InAl3P3As (Amm2) by HSE06 -> volume 22 Å³ per atom
HfPt3S8 (P-3m1) by rev-vdW-DF2 -> volume 20 Å³ per atom
MoO3 (P63), -1.2% biaxial strain in the (10-10) plane by PBEsol -> volume 12 Å³ per atom [expt.: unstrained MoO3 (Pnma): volume 12.69 Å³/atom (diffraction)]
TiW2MoSi8 (Cmmm) by r2SCAN+SOC -> volume 14 Å³ per atom
Ti2TaNbC4 (P2/m) by HSE06 -> volume 11 Å³ per atom
Zr4PbGe (Imma) by HSE06 -> volume 22 Å³ per atom
HfZn2 (P-3m1) by optB86b-vdW -> volume 16 Å³ per atom [expt.: HfZn2 (Fd-3m): volume 16.34 Å³/atom (diffraction)]
ordered Sn0.25Ge0.75O (P1), +1.5% (001) biaxial strain by r2SCAN+rVV10 -> volume 17 Å³ per atom